DFT results

Crystal  Symmetry  System  Method  Remark  Result  experiment
La3Cd2  I4/mmm  -  HSE06  without LO-TO splitting  top optical phonon 102 cm⁻¹  -
tetragonal AgBSnO$_4$  I$\bar{4}$  -  HSE06  -  computed smallest direct gap 2.880 eV  -
Al4TeSeS2  R3m  pressurized to 2 GPa  HSE06+D3(BJ)  -  lowest optical phonon at the zone centre (negative if imaginary) 33.94 cm⁻¹  -
CuAu-ordered CuInS$_2$  -  ε$_{biax}$ = -1% in the (001) plane  BEEF-vdW  without LO-TO splitting  top optical phonon 285 cm⁻¹  unstrained CuInS2 (I-42d): highest zone-centre phonon = 328 cm⁻¹ (infrared spectroscopy)
orthorhombic Ca$_2$CO$_4$  Pnma  -  GW (G0W0@r2SCAN)  -  computed smallest direct gap 6.291 eV  -
tetragonal RbMgBi  P4/nmm  -  HSE06  -  computed smallest direct gap 0.923 eV; hole mass (harmonic mean over directions) 0.436 m_e  -
tetragonal LuSiS  P4/nmm  -  r2SCAN  -  density of states within about 0.4 eV of the Fermi level 0.233 states/eV per atom; highest zone-centre vibration of the computed cell 336.2 cm⁻¹  -
monoclinic SOCl$_2$  P2$_1$/m  -  PBEsol+D3(BJ)  -  energy of formation -0.76 eV per atom  -
tetragonal LaAgMo$_2$O$_8$  I$\bar{4}$  -  MACE-MPA-0 (machine-learned potential)  -  volume 14.6 Å³ per atom  -
CuBC4N4  P-43m  -3% uniaxial strain along [001]  optB88-vdW  -  energy relative to the unstrained cell 0.434 meV/atom; uniaxial stress, positive in tension -0.291 GPa  -
MgZrMn4  F-43m  -  r2SCAN+rVV10  -  computed band gap 0.00 eV  -
cubic RuSi$_2$  Fm$\bar{3}$m  -  AM05  -  volume 14.8 Å³ per atom  -
tetragonal MgLaAg$_2$Al  I$\bar{4}$m2  in the unit cell of MgLaCu$_2$Al  PBEsol+SOC  -  density of states within about 0.2 eV of the Fermi level 0.794 states/eV per atom  -
cubic Mg$_3$GeN  Pm$\bar{3}$m  -  r2SCAN  -  lattice constant a 4.237 Å; density 3.483 g/cm³; mean distance to the nearest neighbour 2.294 Å  -
tetragonal CuHg$_2$AlSe$_4$  I$\bar{4}$  -  B1WC  -  computed smallest direct gap 0.715 eV  -
Heusler Co$_2$MnGa  Fm$\bar{3}$m  ε$_{biax}$ = +1% in the (111) plane  HSE06  -  net moment 1.88 μB per atom  unstrained Co2MnGa (L21 full Heusler (Cu2MnAl type), Fm-3m): saturation moment per atom = 1.012 μB (magnetometry)
orthorhombic MoPdGeSi  Pmn2$_1$  -  PBEsol  without LO-TO splitting  top optical phonon 390 cm⁻¹  -
monoclinic Ga$_3$TeSe$_2$  Cm  ε$_{biax}$ = -0.5% in the (001) plane  rVV10  -  lowest optical phonon at the zone centre (negative if imaginary) 45.58 cm⁻¹  -
tetragonal HfIrAgSn  I$\bar{4}$m2  -  r2SCAN  doubtful: the gap is so narrow that the bands may be inverted  hole mass (harmonic mean over directions) 0.320 m_e  -
tetragonal CaCoSn  P4/nmm  -  r2SCAN  -  density of states within about 0.2 eV of the Fermi level 0.549 states/eV per atom; spin polarisation near the Fermi level -13.37 %; largest spin moment on one atom 1.688 μB  -
monoclinic Sc$_2$TiNbO$_7$  Cm  -  PET-OMat-S (machine-learned potential)  -  shear modulus (Hill average) 44.62 GPa; Young's modulus (Hill average) 118.7 GPa; Poisson's ratio (Hill average) 0.330; longitudinal speed of sound in a polycrystal 6.887 km/s; transverse speed of sound in a polycrystal 3.466 km/s; elastic Debye temperature 480.9 K  -
CaFe2O4-type SrIn$_2$O$_4$  -  -  r2SCAN  -  volume 13.3 Å³ per atom  volume = 13.10 Å³/atom (diffraction)
trigonal Te  P3$_1$21  +1% uniaxial deformation along [0001], cell otherwise fixed  PET-OMat-S (machine-learned potential)  without LO-TO splitting  top optical phonon 134 cm⁻¹  unstrained Te (hexagonal (trigonal) tellurium, P3121): highest zone-centre phonon = 141.1 cm⁻¹ (Raman)
tetragonal ZrScInAl  I4/mmm  -  PET-OMat-S (machine-learned potential)  without LO-TO splitting  top optical phonon 285 cm⁻¹  -